DFT results

crystal  space group  system  theory  result  measured
spinel zinc gallate  Fd-3m, cubic  -  HSEsol  magnetization M 0.00 Bohr magnetons per atom  -
Ta$_3$Ni$_4$B$_4$  Immm, orthorhombic  -  a learned potential, on a structure that the potential relaxed and DFT didn't  volume of the MLFF-optimized structure without DFT optimization 10.40 Å^3/atom; MLFF formation energy E$_{form}$ of the MLFF-optimised structure without DFT re-optimisation -0.480 eV/atom; MLP-predicted formation energy with respect to competing phases for a structure relaxed by the MLP only, without DFT 114 meV atom⁻¹  -
HgBe$_4$Te$_5$  I-4m2, tetragonal  interstitial H atom ($\mathrm{H_{i}}$)  the study of a defect (r²SCAN, against HSE06's band edges)  defect formation enthalpy at mid-gap E$_F$ under the growth conditions most favourable to the defect 1.66 eV  -
GeTaMoO6  P42nm  -  r²SCAN+U+rVV10  D$_{calc}$ 7.49 g/cm³; signed distance to the hull of all other phases (positive above) 23 meV atom⁻¹  -
Zn$_{15}$Ni$_{13}$Al$_2$O$_{30}$(OH)$_2$  Cm, monoclinic  -  r²SCAN+U  D$_{calc}$ 6.39 g/cm³; signed distance to the hull of all other phases (positive above) 99 meV atom⁻¹  -
Al$_2$(CN$_2$)$_3$  R-3c, rhombohedral  -  r2SCAN meta-GGA  mean atomic volume 10.6 Å^3/atom  -
Cu$_5$AuGa$_2$Al$_4$O$_{12}$  P2/m, monoclinic  N incorporated on the O sublattice ($\mathrm{N_{O}}$)  the study of a defect in HSE06 (with r²SCAN's lattice and size correction)  HSE06 acceptor ionisation energy of the defect, measured from the top of the valence band 0.38 eV; min(E$_T$ − E$_V$, E$_C$ − E$_T$) for the deepest defect level in HSE06 0.38 eV  -
chalcopyrite silver aluminum selenide  -  -  r²SCAN+rVV10  magnetization M 0.00 Bohr magnetons per atom  -
YIr$_3$B  Pc, monoclinic  -  r2SCAN meta-GGA  D$_{calc}$ 14.90 g/cm³; signed distance to the hull of all other phases (positive above) 12 meV atom⁻¹; cohesive energy 7.06 eV/atom; electronic density of states at the Fermi level N(E$_F$) 0.52 per eV per atom  -
Ag$_{12}$Mo$_4$O$_{17}$  R-3m, rhombohedral  -  r²SCAN+U  mean atomic volume 14.9 Å^3/atom  -
BaMn$_4$FeGe$_3$  P4/mmm, tetragonal  -  r2SCAN meta-GGA  modulus of rigidity 42 GPa; elastic modulus 102 GPa  -
Ca$_3$ThN$_3$  Pm-3m, cubic  -  r²SCAN+rVV10  modulus of rigidity 71 GPa; elastic modulus 176 GPa  -
Mo$_2$Re$_3$O$_2$N$_8$H$_5$  Cm, monoclinic  -  r²SCAN+rVV10  D$_{calc}$ 8.23 g/cm³; signed distance to the hull of all other phases (positive above) -17 meV atom⁻¹; cohesive energy 5.19 eV/atom  -
(310) Mg$_3$ZnN surface  Pm-3m, cubic  -  r2SCAN meta-GGA  surface energy γ 1.05 J/m2  -
BaPtO3  Pnma  -  r2SCAN meta-GGA  mean atomic volume 15.5 Å^3/atom  -
NiTiF$_8$  P2$_1$2$_1$2, orthorhombic  ISPIN = 1  r²SCAN+rVV10  modulus of rigidity 22.7 GPa; elastic modulus 56.7 GPa  -
InW$_2$N$_3$  P-6m2, hexagonal  -  r²SCAN+rVV10  magnetization M 0.00 Bohr magnetons per atom  -
AuScS2  R-3m  -  HSE06 hybrid DFT  magnetization M 0.00 Bohr magnetons per atom  -
(01-12) Ac$_3$O$_4$ surface  P-3m1, trigonal  -  DFT (PBEsol)  surface energy γ 0.65 J/m2  -
chalcopyrite lithium gallium telluride  I-42d, tetragonal  -  r2SCAN meta-GGA  bulk elastic modulus 30 GPa  -
ThCr2Si2-type LaCo2Si2  I4/mmm  -  r2SCAN meta-GGA  largest local moment 0.77 μ_B; saturation magnetic polarisation J$_s$ 0.00 T; absolute spin polarisation at the Fermi level 0.00 %; energy change from FM to the most stable non-FM ordering -11 meV per magnetic atom  -
K8FeSb7S16  P-1  -  r²SCAN+rVV10  D$_{calc}$ 3.15 g/cm³; signed distance to the hull of all other phases (positive above) 22 meV atom⁻¹; cohesive energy 3.40 eV/atom  -
SrPtO$_3$  Pnma, orthorhombic  -  r2SCAN meta-GGA  modulus of rigidity 63 GPa; elastic modulus 162 GPa  -
Mg$_3$HgSn$_2$Se$_8$  C2/m, monoclinic  -  r²SCAN+rVV10  magnetization M 0.00 Bohr magnetons per atom  -
(110) KLi$_2$VS$_4$ surface  I-42m, tetragonal  -  r2SCAN meta-GGA  surface energy γ 0.30 J/m2  -
(210) TaNiGe surface  Pnma, orthorhombic  slab: large  BEEF-vdW, on RPBE's structures  ΔE$_{ads}$ of H* (DFT, BEEF-vdW) -0.59 eV; ΔE$_{ads}$ of N* (DFT, BEEF-vdW) -0.86 eV; BEEF-vdW adsorption energy difference (H minus N) 0.27 eV  -
RhZnAl$_2$  P4/mmm, tetragonal  -  r2SCAN meta-GGA  ΔE$_f$ -0.56 eV/atom  -
zinc phosphorus trisulfide  C2/m, monoclinic  -  r²SCAN+rVV10  energy barrier for interlayer sliding 1.19 meV Å⁻²; energy barrier for interlayer sliding at the more resistant gap if two exist 1.19 meV Å⁻²  -
indium bismuthide  Cmcm, orthorhombic  -  r²SCAN+rVV10  ΔE$_f$ 0.03 eV/atom  -
monoclinic copper germanium sulfide  -  -  HSE06 hybrid DFT  theoretical E$_{gap}$ 1.20 eV  band gap 1.59 eV (exciton photoluminescence)
EuSiN₂  P2₁/c  -  r2SCAN meta-GGA  modulus of rigidity 38 GPa; elastic modulus 101 GPa  -
Ru$_2$TiAl  P4/mmm, tetragonal  -  r2SCAN meta-GGA  bulk elastic modulus 227 GPa  -